First-principles data

Calculations on ordered In0.75Ga0.25Se (P3m1) (+1% uniaxial deformation along [1-100]) with PBE0@PBE yield a calculated E_gap of 1.54 eV.
With HSE06@PBE, we obtain for ordered CaBr1.5Cl0.5 (Pm) (-1.2% uniaxial deformation along [001]) a calculated E_gap of 5.94 eV.
With DFT-PBEsol, we obtain for MgCdZnO3 (Cm) ([010]–[001] shear strain: +3%) a calculated E_gap of 0.81 eV.
Experimentally, unstrained BaSe (Fm-3m) has a band gap of 3.58 eV. Calculations on barium selenide (Fm-3m) (same cell size and shape as BaS) with HSE06@PBE yield a calculated E_gap of 2.58 eV.